DFT results

[PBEsol] Fe₃Pt(0001) (No. 194), film thickness 6.4 Å: magnetization M = 2.18 μ_B/atom
[PBEsol] SrN₆ (No. 70), O atom occupying a N lattice site (3-fold site), on 1 of 36 sublattice sites: net μ_spin per cell = 1 μ_B, maximum local spin moment = 0.185 μ_B
[r2SCAN] Y4Sc3InN8 (Imm2), Hf substituting for Y (site 4 of 4), 1 in 8 (remark: doubtful): substitution energy E_sub = -0.45 eV
[r2SCAN] VMo₂B₂(101) (No. 127), film thickness 9.6 Å: computed E_gap = 0.00 eV
[MACE-MPA-0 (machine-learned potential)] MoRuGe(112̄0) (No. 187), film thickness 4.2 Å: surface energy σ = 1.93 J/m2
[r²SCAN+SOC] Mg₈PdAu₂(001) (No. 71), film thickness 18.7 Å: vacuum work function = 3.87 eV
[HSE06] CrHfCN (No. 8), vanadium atom occupying a Cr lattice site, on 1 of 8 sublattice sites (remark: doubtful: the moment doesn't fit the electron count, so bands are partly filled on this k-mesh): computed E_gap (HOMO-LUMO) = 0.000 eV, net μ_spin per cell = 1.5 μ_B, maximum local spin moment = 2.706 μ_B
[HSE06] ordered PbS₀.₅Se₀.₅(110) (No. 141), film thickness 8.5 Å: computed E_gap = 1.82 eV [expt.: bulk PbS0.5Se0.5 (alloy, Fm-3m): band gap = 0.33 eV (300 K)]